Within DFT (r2SCAN), NbMo3 [P4/mmm] is found to have a bulk modulus of 248 GPa. Within DFT (PBEsol), rocksalt scandium monoselenide is found to have a bulk modulus of 92 GPa. Within DFT (PBEsol), 3C-SiC [F-43m] (at 2 GPa) is found to have a bulk modulus of 230 GPa. When SiC (β (cubic), F-43m) at ambient pressure is measured, the bulk modulus is 224 GPa. Within PW91, scandium trialuminide [Pm-3m] (at the lattice parameters of RhAl3) is found to have a bulk modulus of 161 GPa. When unstrained ScAl3 (L12 ordered cubic, Pm-3m) is measured, the bulk modulus is 91.5 GPa (298 K).